Calculated properties

CsZn4P3 (space group R-3m) by DFT-HSE06 -> computed band gap 1.01 eV
double perovskite La2ZnTiO6 by r2SCANh -> volume 12.3 Å³/atom [experiment: volume = 12.33 Å³/atom (diffraction)]